1. Li$_2$Na$_2$SSe$_3$ (P3m1): HSE06@PBE computed min. direct gap 1.341 eV
2. ZnPb (Pm-3m): PET-OMAD-S (machine-learned potential) atomic volume 22.8 A^3/atom
3. β-Cr2N (P-31m): DFT (r2SCAN) D(E) averaged from about 0.2 eV below to about 0.2 eV above E$_F$ 0.977 states/eV per atom
4. Ca$_2$N$_3$V (C2/c), at a pressure of 6 GPa: MACE-MPA-0 (machine-learned potential) atomic volume 13.3 A^3/atom; vs measured: Ca2N3V (C2/c) at ambient pressure: volume = 14.09 Å³/atom (293 K, diffraction)
5. Mg$_3$Se$_4$Zn (P$\bar{6}$m2): MACE-MPA-0 (machine-learned potential) Hill shear modulus 18.93 GPa, Hill-averaged Young's modulus 50.19 GPa, C$_{11}$ 77.29 GPa, C$_{12}$ 55.74 GPa, C$_{13}$ 27.63 GPa, C$_{33}$ 65.48 GPa
6. Ni$_5$Pd$_3$Si$_8$ (Cm), uniaxial strain ε = -1.5% along [001]: DFT (PBEsol) D(E) averaged from about 0.4 eV below to about 0.4 eV above E$_F$ 0.287 states/eV per atom
7. FePtPd6 (P4/mmm): SevenNet-l3i5 (machine-learned potential) (remark: without LO-TO splitting) highest phonon wavenumber at q = 0 (without LO–TO splitting) 199 1/cm
8. As$_4$Cu$_6$Hg$_3$S$_{12}$ (R3), uniaxial strain ∥ [0001]: +3%, transverse dimensions constant: MACE-MPA-0+D3(BJ) (machine-learned potential) (remark: without LO-TO splitting) highest phonon wavenumber at q = 0 (without LO–TO splitting) 349 1/cm
9. Pt$_6$STe$_5$ (Cm): DFT (PBEsol) smallest first-neighbour distance of sulfur 2.342 angstrom, distance from sulfur to the furthest atom in its first coordination sphere 2.345 angstrom
10. InN$_2$Sc (Pmn2$_1$), uniaxial strain ε = +2.4% along [001]: r²SCAN+D3(BJ) atomic volume 14.9 A^3/atom
11. polar orthorhombic O$_2$Zr, uniaxial strain ε = +3% along [010]: DFT-LDA computed energy gap 3.61 eV; vs measured: unstrained O2Zr (P21/c): band gap = 5.3 eV
12. In2AlAs3 (I-4m2), -1% uniaxial strain along [110]: MACE-MPA-0 (machine-learned potential) (remark: without LO-TO splitting) highest phonon wavenumber at q = 0 (without LO–TO splitting) 321 1/cm
13. AlFeLa$_2$O$_6$ (R$\bar{3}$), +1% biaxial strain parallel to (0001), zero out-of-plane strain: DFT (PBEsol) magnetic moment per atom 0.10 μ_B/atom
14. BiOsP (Pmn2$_1$): DFT (PBE) (remark: doubtful) D(E) averaged from about 0.2 eV below to about 0.2 eV above E$_F$ 0.147 states/eV per atom
15. InAlO3 (Cm), -2.25% uniaxial strain along [001]: DFT (PBE) effective mass of electrons 0.26 mₑ
16. GdGeTi (I4/mmm), -2% equibiaxial strain in (001): DFT (PBEsol) magnetic moment per atom 2.78 μ_B/atom; vs measured: unstrained GdGeTi (I4/mmm): saturation moment per atom = 2.333 μB (polycrystal, 10 K, saturation magnetisation)